cubic Co1 Pt1 in Pm3̄m by PBEsol (remark: doubtful: the cell is unstable against strain in DFT) → C11 129.9 GPa, C12 299.1 GPa, C44 143.6 GPa
WSSe in P-3m1, -1% uniaxial strain along [11-20] by GFN1-xTB (tight binding) → calculated E_g (direct) 2.130 eV [experimental value: WSSe (alloy, P63/mmc): optical gap 1.77 eV (1 layer, micro-photoluminescence peak)]